Computed values

## HCuOF in P21/c, neutral F vacancy, 32-atom cell
r²SCAN+D4 results
remark: doubtful
theoretical max. energy gap near EF: 1.223 eV

## CsSbCl6 in R-3, neutral point defect V_{Cl}, 32-site supercell
HSE06 results
theoretical max. energy gap near EF: 1.917 eV
theoretical energy gap between occupied and unoccupied states: 1.276 eV
net spin magnetic moment per cell: 1 μB
max. atomic spin moment ms: 0.270 μB

## Rb2CdZn2O4 in C2/m, neutral H interstitial, 36-atom cell
HSE06 results
theoretical max. energy gap near EF: 2.472 eV
theoretical energy gap between occupied and unoccupied states: 0.000 eV

## NaSrLaBr6 in P3, neutral point defect V_{Br} (next to 8 Br, 2 La, 1 Na and 1 Sr), 27-site supercell
DD-RSH-CAM results
theoretical max. energy gap near EF: 3.983 eV
net spin magnetic moment per cell: 1 μB
max. atomic spin moment ms: 0.188 μB

## ZnGeO3 ilmenite, point defect Ni_{Ge}, 1 out of 8
HSE06 results
theoretical max. energy gap near EF: 3.484 eV
theoretical energy gap between occupied and unoccupied states: 3.484 eV

## AlBAs2 in P1, neutral point defect Al_{B} (site 1 of 3), 24-site supercell
r²SCAN+D4 results
theoretical max. energy gap near EF: 0.917 eV
theoretical energy gap between occupied and unoccupied states: 0.917 eV

## GeSe2 in I-42d, point defect Nb_{Ge}, 1 out of 10
PBEsol results
remark: doubtful
theoretical max. energy gap near EF: 0.620 eV
measured: undoped GeSe2 (P21/c): band gap = 2.74 eV (at an unstated temperature)

## Ag2SiTe3 in Cc
HSE06 results
theoretical max. energy gap near EF: 0.960 eV
theoretical energy gap between occupied and unoccupied states: 0.960 eV

## MgCdSe2 in P-4m2, point defect Bi_{Se}, 1 out of 16
HSE06 results
remark: doubtful
theoretical max. energy gap near EF: 0.870 eV

## Al4CO4 in Cmc2_1, point defect P_{Al} (site 1 of 3), 12.5% P doping
HSEsol results
theoretical max. energy gap near EF: 3.871 eV
theoretical energy gap between occupied and unoccupied states: 3.871 eV

## triclinic Cd2Zn4SeTe5 in P1, B on the Zn site (site 1 of 4), site fraction 1/8
PBEsol+D3(BJ) results
theoretical max. energy gap near EF: 0.381 eV
theoretical energy gap between occupied and unoccupied states: 0.000 eV

## chalcostibite CuSbS2, point defect Ag_{Sb}, 1 out of 8
r²SCAN+D3(BJ)+SOC results
theoretical max. energy gap near EF: 0.732 eV
theoretical energy gap between occupied and unoccupied states: 0.000 eV
measured: undoped CuSbS2 (Pnma): band gap = 1.5 eV (approximate)

## wurtzite MgSe
r2SCAN results
theoretical max. energy gap near EF: 3.358 eV
theoretical energy gap between occupied and unoccupied states: 3.358 eV
measured: MgSe (zincblende, F-43m): band gap = 4.0 eV

## Fe2Te3Se in Pm, Ru substituting for Fe (next to 2 Se and 4 Te), 1 in 8
HSE06 results
theoretical max. energy gap near EF: 1.241 eV
theoretical energy gap between occupied and unoccupied states: 1.241 eV

## InGa3PAs3 in P1
r2SCAN results
theoretical max. energy gap near EF: 0.654 eV
theoretical energy gap between occupied and unoccupied states: 0.654 eV

## Ga2AlSb3 in Pmm2
HSE06 results
theoretical max. energy gap near EF: 1.045 eV
theoretical energy gap between occupied and unoccupied states: 1.045 eV

## In4N3P in Pm, neutral point defect P_{i}, 32-site supercell
HSE06 results
remark: doubtful
theoretical max. energy gap near EF: 0.595 eV

## 2H-CuAlO2 in P63/mmc, Ga substituting for Cu, 1 in 8
HSE06 results
remark: doubtful
theoretical max. energy gap near EF: 0.658 eV

## BeAg2GeSe4 in I-4, point defect As_{Se}, 1 out of 16
HSE06 results
theoretical max. energy gap near EF: 0.756 eV
theoretical energy gap between occupied and unoccupied states: 0.727 eV
net spin magnetic moment per cell: 1 μB
max. atomic spin moment ms: 0.267 μB

## Cu3PS2Se2 in Pmn2_1
TASK results
theoretical max. energy gap near EF: 1.226 eV
theoretical energy gap between occupied and unoccupied states: 1.226 eV

## Zr2Br3Cl3 in P-62m
LDA results
theoretical max. energy gap near EF: 1.342 eV
theoretical energy gap between occupied and unoccupied states: 0.035 eV

## GeS2 in P4_2/nmc, point defect Rh_{Ge}, 1 out of 8
HISS results
theoretical max. energy gap near EF: 0.656 eV
theoretical energy gap between occupied and unoccupied states: 0.656 eV
net spin magnetic moment per cell: 1 μB
max. atomic spin moment ms: 0.356 μB
measured: undoped GeS2 (phase not stated): band gap = 3.4 eV

## Ga3Al4N7 in R-3m, Zn substituting for Al (site 2 of 2), 6.25% Zn
HSE06 results
theoretical max. energy gap near EF: 3.204 eV
theoretical energy gap between occupied and unoccupied states: 0.000 eV
net spin magnetic moment per cell: 1 μB
max. atomic spin moment ms: 0.168 μB

## SrZrN2 in R-3m, neutral point defect Zr_{Sr}, 52-site supercell
r2SCAN results
theoretical max. energy gap near EF: 0.827 eV
theoretical energy gap between occupied and unoccupied states: 0.000 eV